First-principles data

Q: What does PBEsol give for Y5Si2O12 (C2/m)?
A: The volume is 12 Å³/atom.

Q: What does PBEsol give for ZnO (F-43m)?
A: The volume is 12 Å³/atom.
As measured, ZnO (P63mc) has a volume of 11.90 Å³/atom (293 K, diffraction).

Task: estimate the HSE06 result for ZrV4W (F-43m).
Answer: volume 15 Å³/atom

Task: estimate the HSE06 result for PbNi5 (Cmmm) (remark: doubtful: it relaxed to a cell whose proportions differ from the given one's by over 8%).
Answer: volume 13 Å³/atom